Simulation summary

| formula | space group | system | theory | remark | cell volume per atom [A^3/atom] | lab value |
|---|---|---|---|---|---|---|
| Ag1 Au1 La2 O6 | Pm, No. 6 | - | vdW-DF3-opt2 | - | 15.1 | - |
| Pb3 S2 Se1 | Cmcm, No. 63 | - | r2SCAN+rVV10 | - | 27.2 | - |
| Ge1 Si1 Sn2 | R3m, No. 160 | -3% (0001) biaxial strain | DFT-PBEsol | - | 26.5 | - |
| ferroelectric lithium niobate | - | - | PET-OMAD-S (machine-learned potential) | - | 10.5 | volume 10.62 Å³/atom (diffraction) |
| Ge8 Pb1 Si3 | P3m1, No. 156 | under an applied pressure of 4 GPa | PET-OMAD-S (machine-learned potential) | - | 22.0 | - |
| Ge1 Na2 S3 Se1 Zn1 | Cm, No. 8 | - | DFT-r2SCAN | - | 22.1 | - |
| S1 Se1 Sn1 | I212121, No. 24 | - | DFT-r2SCAN | - | 30.7 | - |
| Co6 Ge2 Si1 | P-62m, No. 189 | - | DFT-PBEsol | - | 11.0 | - |
| L12 ZrRh3 | - | +1.2% (111) biaxial strain | DFT-HSE06 | - | 15.2 | unstrained ZrRh3 (Pm-3m): volume 14.68 Å³/atom (diffraction) |
| LiAlO2 | I-42d | - | DFT-r2SCAN | - | 10.1 | LiAlO2 (P41212): volume 10.52 Å³/atom (diffraction) |
| Cu3 Se2 | R32, No. 155 | - | DFT-PBEsol | - | 16.2 | Cu3 Se2 (P-421m): volume 17.56 Å³/atom (diffraction) |
| Ni2Sn3 | P63/mmc | - | PET-OMAD-S (machine-learned potential) | - | 18.4 | - |
| LiSc2O3H | Immm | - | DFT-r2SCAN | - | 8.7 | - |
| Rh1 Sr2 | Fm-3m, No. 225 | - | rev-vdW-DF2 | - | 31.9 | - |
| Au1 Cr1 Ni1 Pd1 | Pmmm, No. 47 | - | BEEF-vdW | - | 15.0 | - |
| CaMg3Rh4N4 | I-42m | - | DFT-HSE06 | - | 13.8 | - |
| Ba4 O1 Te3 | Pm-3m, No. 221 | - | DFT-PBEsol | - | 38.1 | - |
| Ni2 Pd1 W1 | I-4m2, No. 119 | - | DFT (LDA) | - | 12.3 | - |
| Fe10 Mn1 V1 | C2/m, No. 12 | - | DFT-PBEsol | doubtful | 10.9 | - |
| Mo1 Nb1 P4 Ta2 | P3m1, No. 156 | - | DFT-HSE06 | - | 15.2 | - |
| C1 Co6 In2 N1 | Fm-3m, No. 225 | - | PET-OMat-S (machine-learned potential) | - | 11.3 | - |
| Fr1 Li1 Mg1 Se1 Te1 | C2221, No. 20 | - | DFT-r2SCAN | - | 32.1 | - |
| Ga4B2As3Sb3 | P3m1 | +0.5% biaxial strain in the (0001) plane | N12 | - | 22.5 | - |
| Bi1 Lu2 N1 | P4/nmm, No. 129 | - | DFT-HSE06 | - | 22.0 | - |